Computed values

Within PET-MAD-S 1.6 (machine-learned potential), In3GaP4 (Cmmm) is found to have a ΔE_f of -0.07 eV/atom.

W2S3Se (P-6m2) (P-6m2 order with 15% unlike pairs) was studied in LDA (remark: doubtful: it includes the strain energy of another functional's geometry), where its ΔE_f equals -0.92 eV/atom.

Within WC, PbZnSSe (Pmm2, orthorhombic) (remark: doubtful: it includes the strain energy of another functional's geometry) is found to have a ΔE_f of -0.41 eV/atom.

rock-salt RbBr (Fm-3m) was studied in r2SCAN, where its ΔE_f equals -2.09 eV/atom. Experimentally, it has a formation enthalpy of -2.017 eV/atom (298 K).

Within PBE+D3(BJ), Re₃MoS₅Se₃ (Pm, monoclinic) is found to have a ΔE_f of -0.48 eV/atom.

AlAg₃ (Pm3̄m, cubic) was studied in r2SCAN+rVV10 (remark: doubtful: it includes the strain energy of another functional's geometry), where its ΔE_f equals -0.02 eV/atom.

Within WC, Fe₅Co₃ (Im3̄m, cubic) (remark: doubtful: it includes the strain energy of another functional's geometry) is found to have a ΔE_f of -0.03 eV/atom.

Within PBE, rock-salt scandium arsenide is found to have a ΔE_f of -1.37 eV/atom. When it is measured, the formation enthalpy is -272.7 kJ/mol (NaCl type, 298 K).

Within AM05, Hf₂ZrSnSe₈ (I4̄2m, tetragonal) (remark: doubtful: it includes the strain energy of another functional's geometry) is found to have a ΔE_f of -0.88 eV/atom.

B2 CdAu was studied in LDA, where its ΔE_f equals -0.21 eV/atom. Experimentally, CdAu (Pm-3m) has a formation enthalpy of -37.8 kJ/mol.

TiSiO4 (I-4) was studied in PBE, where its ΔE_f equals -2.85 eV/atom.

Within PBEsol, InGa₂Al₃As₆ (Cm, monoclinic) is found to have a ΔE_f of -0.35 eV/atom.

Within PET-MAD-S 1.6 (machine-learned potential), MgCdSe2 (R-3m) is found to have a ΔE_f of -1.05 eV/atom.

B₂AsSb (Pmm2, orthorhombic) was studied in PBEsol, where its ΔE_f equals 0.22 eV/atom.

Within LAK, RuVO₄ (P2₁/c, monoclinic) (remark: doubtful: it includes the strain energy of another functional's geometry) is found to have a ΔE_f of -1.80 eV/atom.

BaSrTiSnO₆ (Pmmm, orthorhombic) was studied in MACE-MPA-0 (machine-learned potential), where its ΔE_f equals -2.78 eV/atom.

Within PBEsol, BaCd₂CSe (P3m1, trigonal) is found to have a ΔE_f of -0.04 eV/atom.

Within PBEsol, Pb2TiZrO6 (P4/mmm) is found to have a ΔE_f of -2.41 eV/atom.

Within PET-OMAD-S (machine-learned potential), GaScBN3 (P3m1) is found to have a ΔE_f of -0.76 eV/atom.

Within rev-vdW-DF2, cotunnite-type stannous chloride is found to have a ΔE_f of -1.19 eV/atom. In the lab, it shows a formation enthalpy of -325.1 kJ/mol (298 K).

C15 CaAl2 (Fd-3m) was studied in PBEsol, where its ΔE_f equals -0.34 eV/atom. Experimentally, CaAl2 (Fd-3m) has a formation enthalpy of -100 kJ/mol.

Within SCAN, VWMo₂Si₈ (I4̄m2, tetragonal) (remark: doubtful: it includes the strain energy of another functional's geometry) is found to have a ΔE_f of -0.38 eV/atom.

Within PBEsol+D3, Bi3Te2Se (P3m1) (remark: doubtful: it includes the strain energy of another functional's geometry) is found to have a ΔE_f of -0.22 eV/atom.

Ba3Sr2V4O15 (P-3m1) was studied in PBE+U, where its ΔE_f equals -2.87 eV/atom.

NbTiS₄ (P6̄m2, hexagonal) was studied in rev-vdW-DF2, where its ΔE_f equals -1.27 eV/atom.

In₂PSb (P4̄m2, tetragonal) was studied in PBE, where its ΔE_f equals -0.13 eV/atom.

InGaAsSb (Cm, monoclinic) was studied in vdW-DF-C09, where its ΔE_f equals -0.13 eV/atom.

FePtPdNi (Pmmm) was studied in PBE (remark: doubtful: it includes the strain energy of another functional's geometry), where its ΔE_f equals -0.14 eV/atom.

VMn₂P₁₂ (C2/c, monoclinic) was studied in PBE, where its ΔE_f equals -0.37 eV/atom.

NaLiO₂ (P6₃/mmc, hexagonal) was studied in PBEsol, where its ΔE_f equals -1.11 eV/atom.

PbCuOS (Pmmm, orthorhombic) was studied in PBE, where its ΔE_f equals -0.32 eV/atom.

Within LDA, Sc₂Ru₃Ni₃C₂ (P4̄m2, tetragonal) (remark: doubtful: it includes the strain energy of another functional's geometry) is found to have a ΔE_f of -0.28 eV/atom.